Simulation summary

## trigonal PtSn2S4Se2 (No. 156), Bi at the Se position (Bi_Se) (next to 3 Pt), site fraction 1/8
HSE03 results
remark: doubtful: the step to a band edge, which was taken from another method's bands, may not hold here
theoretical HOMO-LUMO gap: 0.000 eV

## 1T-PtTe2(11-20) slab, 6.1 Å thick film
GGA-PBE results
workfunction: 5.11 eV
measured: PtTe2 (1T, P-3m1): work function = 4.65 eV (single crystal, (001) face, ultraviolet photoelectron spectroscopy)

## orthorhombic MoWNb(100) slab (No. 42), 4.8 Å thick film
GGA-PBE results
average nearest-neighbor distance ⟨d_NN⟩: 2.556 Å
separation of the film's two opposite outermost atomic planes: 3.072 Å
separation of the closest pair of atoms: 2.516 Å

## Cr3Si-type Mo3Si, As at the Si position (As_Si), site fraction 1/8
GGA-PBE results
remark: doubtful: it includes the strain energy of another functional's geometry
energy of substitution: 1.16 eV